Computed values

BaTiTe$_3$ in P6$_3$/mmc was studied in SevenNet-0 (machine-learned potential), where its volume equals 32.1 Å³ per atom.
Within DFT-PBEsol, Co$_7$Cu$_3$ in Amm2 (-1% [010] uniaxial strain) is found to have a volume of 10.6 Å³ per atom.
NbGe2Sb in R3m was studied in DFT-PBEsol, where its volume equals 20.1 Å³ per atom.
In$_5$GaN$_6$ in Cm was studied in PET-MAD-S 1.6 (machine-learned potential), where its volume equals 14.8 Å³ per atom.
PbHgS$_2$ in P3m1 was studied in PET-MAD-S 1.6+D3(BJ) (machine-learned potential), where its volume equals 30.4 Å³ per atom.
Sn4O5 in I4/m was studied in PET-OMAD-S (machine-learned potential), where its volume equals 15.9 Å³ per atom.
ZrTi2 in P6/mmm (+0.5% biaxial strain in the (0001) plane) was studied in EAM (force field), where its volume equals 19.7 Å³ per atom.
Within GFN1-xTB (tight binding), ordered Ge$_{0.25}$Si$_{0.75}$C in P3m1 (-0.75% [0001] uniaxial strain) is found to have a volume of 11.5 Å³ per atom.
Within DFT-PBE, Sc$_3$Co$_2$Ge$_3$ in Cmcm is found to have a volume of 16.6 Å³ per atom. Measurements on it find a volume of 16.76 Å³/atom (diffraction).
Within DFT-PBEsol, Al$_3$AgSn in Cm is found to have a volume of 18.6 Å³ per atom.
Within PBEsol+U, hcp Sc in P63/mmc is found to have a volume of 23.6 Å³ per atom. As measured, it has a volume of 25.00 Å³/atom (diffraction).
C15 TaV2 in Fd-3m (+3.6% biaxial strain in the (001) plane) was studied in PET-OMAD-S (machine-learned potential), where its volume equals 15.0 Å³ per atom. When unstrained TaV2 (Fd-3m) is measured, the volume is 15.29 Å³/atom (diffraction).
Within rev-vdW-DF2, CsCl-type ScCu is found to have a volume of 16.9 Å³ per atom. As measured, it has a volume of 17.26 Å³/atom (diffraction).
B20 CoSi in P213 (-2% uniaxial strain along [001]) was studied in PET-OMat-S (machine-learned potential), where its volume equals 10.8 Å³ per atom.
TiSSe in P2/m was studied in optB88-vdW, where its volume equals 20.8 Å³ per atom.
Within SCAN, NbTi$_2$W$_3$N$_6$ in P3m1 (10 GPa) is found to have a volume of 9.7 Å³ per atom.
anti-rutile dititanium nitride was studied in GFN1-xTB (tight binding), where its volume equals 12.3 Å³ per atom. Experimentally, Ti2N (P42/mnm) has a volume of 12.37 Å³/atom (diffraction).
Hf$_2$GeSiO$_8$ in I$\bar{4}$m2 was studied in DFT-PBEsol, where its volume equals 11.1 Å³ per atom.
Within r2SCAN+rVV10+SOC, Sn3Ge3Si2 in P3m1 is found to have a volume of 26.1 Å³ per atom.
K$_2$NbBiO$_6$ in Fm$\bar{3}$m was studied in DFT-PBEsol, where its volume equals 13.6 Å³ per atom.
Within WC, alpha-aluminium hydride (3 GPa) is found to have a volume of 7.5 Å³ per atom. As measured, AlH3 (Pnnm) at ambient pressure has a volume of 9.52 Å³/atom (293 K, diffraction).
RePtNiGa in F$\bar{4}$3m was studied in MACE-MPA-0 (machine-learned potential) (remark: not the ground state), where its volume equals 14.3 Å³ per atom.
Within Tersoff (force field), ordered Si$_{0.125}$Ge$_{0.875}$ in Pmm2 (biaxially strained by +0.5% in the (001) plane) is found to have a volume of 22.4 Å³ per atom.
Within PET-MAD-S 1.6 (machine-learned potential), ordered InP$_{0.8}$As$_{0.2}$ in R3m is found to have a volume of 26.2 Å³ per atom.